Computed values

Calculations on NiCoRuW [Pmmm] (+3% (001) biaxial strain) with r²SCAN yield a volume of 13 Å³ per atom.

With PET-OMAD-S (machine-learned potential), we obtain for Cu2SrS2 [P-3m1] a volume of 18 Å³ per atom.

Calculations on Zn2Cd2SeS3 [C2] with PET-OMAD-S (machine-learned potential) yield a volume of 23 Å³ per atom.

With rev-vdW-DF2, we obtain for Ga2Ni2YMg [P-3m1] a volume of 17 Å³ per atom.

Calculations on WHf [P4/nmm] with LDA yield a volume of 18 Å³ per atom.

With PET-MAD-S 1.6 (machine-learned potential), we obtain for Al3AgPtRu [Amm2] a volume of 15 Å³ per atom.

Calculations on Sc3Te2Se [P-3m1] with MS1 yield a volume of 24 Å³ per atom.

With MACE-MPA-0 (machine-learned potential), we obtain for CsAuZnTe2 [Cmme] a volume of 37 Å³ per atom.

With MACE-MPA-0+D3(BJ) (machine-learned potential), we obtain for GaAlY2O6 [P21/c] a volume of 11 Å³ per atom.

With PET-MAD-S 1.6 (machine-learned potential), we obtain for 8H-SiC (P = 2 GPa) a volume of 10 Å³ per atom. Experiment gives SiC (8-layer polytype, P63mc) at ambient pressure a volume of 10.34 Å³/atom (diffraction).

With r²SCAN, we obtain for MgHg4S3Te2 [I-4m2] a volume of 29 Å³ per atom.

With BEEF-vdW, we obtain for SnK4GeSe2Te2 [Pm] a volume of 40 Å³ per atom.

With SCAN+rVV10, we obtain for GeC [R-3m] (-0.5% (0001) biaxial strain) a volume of 12 Å³ per atom.

With r²SCAN, we obtain for AuCs2Cl [R3m] a volume of 45 Å³ per atom.

Calculations on SiGe [Fmmm] (P = 2 GPa) with PET-OMAD-S (machine-learned potential) yield a volume of 22 Å³ per atom.

Calculations on Cd2Zn2STe3 [C2] with PBEsol+D3 yield a volume of 28 Å³ per atom.